Computed values

1. calcium magnesium arsenide CaMg2As2 [P-3m1], +1.6% biaxial strain in the (0001) plane: DFT-r2SCAN mean atomic volume 23.8 Å³/atom; vs lab value: unstrained CaMg2As2 (P-3m1): volume 23.26 Å³/atom (diffraction)